Calculated properties

Calculations on Ta2TiMoP4 in P3m1, #156 with PET-MAD-S 1.6 (machine-learned potential) yield an elastic constant C44 of 159.0 GPa, a Poisson's ratio (Voigt–Reuss–Hill average) of 0.208, a speed of sound (longitudinal, polycrystalline) of 6.058 km/s, a S-wave velocity of the polycrystalline material of 3.679 km/s and a Debye characteristic temperature from elastic data of 488.6 K. Calculations on B5Bi2As2Sb in R3m, #160 with MACE-MPA-0 (machine-learned potential) yield an elastic constant C44 of 41.23 GPa, a Poisson's ratio (Voigt–Reuss–Hill average) of 0.311, a speed of sound (longitudinal, polycrystalline) of 4.928 km/s, a S-wave velocity of the polycrystalline material of 2.582 km/s and a Debye characteristic temperature from elastic data of 332.5 K. Calculations on Ca2Rh3Zn in R-3m, #166 with PET-MAD-S 1.6 (machine-learned potential) yield an elastic constant C44 of 39.40 GPa, a Poisson's ratio (Voigt–Reuss–Hill average) of 0.321, a speed of sound (longitudinal, polycrystalline) of 5.068 km/s, a S-wave velocity of the polycrystalline material of 2.603 km/s and a Debye characteristic temperature from elastic data of 333.5 K. With PET-OMat-S (machine-learned potential), we obtain for Pt5Rh in P-62m, #189 an elastic constant C44 of 19.81 GPa, a Poisson's ratio (Voigt–Reuss–Hill average) of 0.418, a speed of sound (longitudinal, polycrystalline) of 3.832 km/s, a S-wave velocity of the polycrystalline material of 1.440 km/s and a Debye characteristic temperature from elastic data of 195.4 K. Calculations on Ir2RhCu in P4mm, #99 with PET-OMat-S (machine-learned potential) yield an elastic constant C44 of 156.0 GPa, a Poisson's ratio (Voigt–Reuss–Hill average) of 0.270, a speed of sound (longitudinal, polycrystalline) of 5.032 km/s, a S-wave velocity of the polycrystalline material of 2.826 km/s and a Debye characteristic temperature from elastic data of 390.1 K. Calculations on CaAg2Ga3 in P6/mmm, #191 with PET-MAD-S 1.6 (machine-learned potential) yield an elastic constant C44 of 24.71 GPa, a Poisson's ratio (Voigt–Reuss–Hill average) of 0.309, a speed of sound (longitudinal, polycrystalline) of 4.035 km/s, a S-wave velocity of the polycrystalline material of 2.121 km/s and a Debye characteristic temperature from elastic data of 263.6 K. With PET-MAD-S 1.6 (machine-learned potential), we obtain for SrHfIr2Al in I-4m2, #119 an elastic constant C44 of 44.08 GPa, a Poisson's ratio (Voigt–Reuss–Hill average) of 0.322, a speed of sound (longitudinal, polycrystalline) of 4.004 km/s, a S-wave velocity of the polycrystalline material of 2.052 km/s and a Debye characteristic temperature from elastic data of 248.3 K. With PET-OMat-S (machine-learned potential), we obtain for Nb2CSb in R-3m, #166 an elastic constant C44 of 39.89 GPa, a Poisson's ratio (Voigt–Reuss–Hill average) of 0.351, a speed of sound (longitudinal, polycrystalline) of 5.263 km/s, a S-wave velocity of the polycrystalline material of 2.523 km/s and a Debye characteristic temperature from elastic data of 333.4 K. Calculations on Ga3BN3As in P3m1 with MACE-MPA-0 (machine-learned potential) (remark: doubtful: the cell is unstable against strain in DFT) yield an elastic constant C44 of 10.84 GPa, a Poisson's ratio (Voigt–Reuss–Hill average) of 0.356, a speed of sound (longitudinal, polycrystalline) of 4.666 km/s, a S-wave velocity of the polycrystalline material of 2.208 km/s and a Debye characteristic temperature from elastic data of 312.4 K. Calculations on MgLu2N in P63/mmc, #194 with PET-OMat-S (machine-learned potential) yield an elastic constant C44 of 18.40 GPa, a Poisson's ratio (Voigt–Reuss–Hill average) of 0.280, a speed of sound (longitudinal, polycrystalline) of 3.632 km/s, a S-wave velocity of the polycrystalline material of 2.007 km/s and a Debye characteristic temperature from elastic data of 244.0 K. With PET-OMat-S (machine-learned potential), we obtain for Y2Co3Ge in R-3m, #166 an elastic constant C44 of 29.13 GPa, a highest Γ-point phonon frequency of the simulation cell of 272.4 cm⁻¹, a Poisson's ratio (Voigt–Reuss–Hill average) of 0.335, a speed of sound (longitudinal, polycrystalline) of 4.872 km/s, a S-wave velocity of the polycrystalline material of 2.429 km/s and a Debye characteristic temperature from elastic data of 323.2 K. With r2SCAN, we obtain for Mn2FeMoO6 in R3 (remark: doubtful) an elastic constant C44 of 65.82 GPa, a largest on-site spin moment of 4.022 μB, a Poisson's ratio (Voigt–Reuss–Hill average) of 0.363, a speed of sound (longitudinal, polycrystalline) of 6.900 km/s, a S-wave velocity of the polycrystalline material of 3.204 km/s and a Debye characteristic temperature from elastic data of 491.4 K. As measured, Mn2FeMoO6 (R3) has an ordered moment of 4 μB (for Mn, 10 K, powder neutron diffraction). With MACE-MPA-0 (machine-learned potential), we obtain for La3O2S in P-3m1 an elastic constant C44 of 63.47 GPa, a Poisson's ratio (Voigt–Reuss–Hill average) of 0.299, a speed of sound (longitudinal, polycrystalline) of 4.857 km/s, a S-wave velocity of the polycrystalline material of 2.600 km/s and a Debye characteristic temperature from elastic data of 322.3 K. With PET-MAD-S 1.6 (machine-learned potential), we obtain for KBrCl2 in P63/mmc, #194 an elastic constant C44 of 0.34 GPa and a Poisson's ratio (Voigt–Reuss–Hill average) of 0.445. Calculations on SrAl2C2 in P-3m1, #164 with PET-OMAD-S (machine-learned potential) yield an elastic constant C44 of 96.93 GPa, a Poisson's ratio (Voigt–Reuss–Hill average) of 0.172, a speed of sound (longitudinal, polycrystalline) of 7.845 km/s, a S-wave velocity of the polycrystalline material of 4.938 km/s and a Debye characteristic temperature from elastic data of 672.3 K. With PET-OMat-S (machine-learned potential), we obtain for AgCuMgSiSe4 in I-4, #82 an elastic constant C44 of 26.03 GPa, a Poisson's ratio (Voigt–Reuss–Hill average) of 0.340, a speed of sound (longitudinal, polycrystalline) of 4.162 km/s, a S-wave velocity of the polycrystalline material of 2.050 km/s and a Debye characteristic temperature from elastic data of 237.3 K.